Simulation summary

At the r²SCAN+rVV10 level, ZrCs2Se3 (space group No. 63) shows a volume of 36.8 A^3/atom.

At the HSE06+D3 level, ScSeBr (space group No. 59) shows a volume of 25.5 A^3/atom.

At the r²SCAN+rVV10 level, CaBiBr2 (space group R-3m) shows a volume of 34.5 A^3/atom.

According to r²SCAN+D4, AgLaSeCl2 (space group No. 63) has a volume of 26.1 A^3/atom.

At the r²SCAN level, Cs2HfF6 (space group P-3m1) shows a volume of 19.5 A^3/atom. As measured, Cs2HfF6 (P-3m1) has a volume of 19.65 Å³/atom (diffraction).

According to r²SCAN+U, CaNiF6 (space group R-3) has a volume of 11.0 A^3/atom.

At the r²SCAN level, SnZnLi2 (space group No. 216) shows a volume of 16.9 A^3/atom. In experiments on SnZnLi2 (Fm-3m), the volume is 18.38 Å³/atom (diffraction).

According to r²SCAN, RuTi2C (space group No. 107) has a volume of 12.8 A^3/atom.

At the r²SCAN level, HfSeS (space group No. 156) shows a volume of 25.1 A^3/atom.

At the r²SCAN level, Pd2La2O5 (space group No. 84) shows a volume of 14.1 A^3/atom. In experiments on Pd2La2O5 (P42/m), the volume is 14.05 Å³/atom (diffraction).

According to r²SCAN, Al18W2Hf2Th (space group No. 227) has a volume of 16.9 A^3/atom.

At the r²SCAN level, Pr2O3 (space group P-4m2) shows a volume of 18.4 A^3/atom. When Pr2O3 (P321) is measured, the volume is 15.40 Å³/atom (diffraction).

At the r²SCAN level, Cu4Mg3Ta2O10 (space group C2/m) shows a volume of 12.3 A^3/atom.

According to DFT-LDA, CaLi (space group No. 221) has a volume of 28.8 A^3/atom.

According to r²SCAN+rVV10, KMo3Se9 (space group P1) has a volume of 24.3 A^3/atom.

At the r²SCAN level, ordered Ta0.25Nb0.75 (space group No. 225) shows a volume of 18.0 A^3/atom.

According to r²SCAN, Pr2O2Se (praseodymium oxyselenide) (space group No. 38) has a volume of 21.5 A^3/atom. In the lab, Pr2O2Se (P-3m1) shows a volume of 19.66 Å³/atom (diffraction).

At the rev-vdW-DF2 level, Mo3Se2Br (space group P21/m) shows a volume of 23.7 A^3/atom.

According to HSE, Ac4O5Te (space group No. 164) has a volume of 21.3 A^3/atom.

At the r²SCAN level, RuCoCaAs2 (space group No. 119) shows a volume of 17.7 A^3/atom.

According to r²SCAN+rVV10, ThC2N4 (space group No. 140) has a volume of 12.9 A^3/atom.

According to r²SCAN+rVV10, CsSnH3 (space group Cm) has a volume of 24.4 A^3/atom.

At the r²SCAN level, Ti4Tl2O9 (space group No. 12) shows a volume of 14.0 A^3/atom. Measurements on Ti4Tl2O9 (C2/m) find a volume of 13.78 Å³/atom (diffraction).

At the r²SCAN+D4 level, AgI (space group P-6m2) shows a volume of 37.0 A^3/atom. In the lab, AgI (P6mm) shows a volume of 34.45 Å³/atom (diffraction).

At the r²SCAN level, RhMgSi (space group No. 62) shows a volume of 15.3 A^3/atom.

At the r²SCAN level, BeTc2B (space group No. 38) shows a volume of 10.2 A^3/atom.

At the optB86b-vdW level, SrLiAs (space group No. 62) shows a volume of 22.8 A^3/atom. When it is measured, the volume is 23.13 Å³/atom (295 K, diffraction).

According to r²SCAN, ScCsTe3 (space group No. 14) has a volume of 39.8 A^3/atom.

At the r²SCAN level, LiAlTe2O6 (space group No. 4) shows a volume of 13.1 A^3/atom.

According to r²SCAN+rVV10, K3(BH4)2Cl (space group P-3m1) has a volume of 14.3 A^3/atom.

According to r²SCAN, Mn2MoP12 (space group No. 15) has a volume of 14.5 A^3/atom.

At the r²SCAN level, Zn2ZrLa (space group No. 123) shows a volume of 21.9 A^3/atom.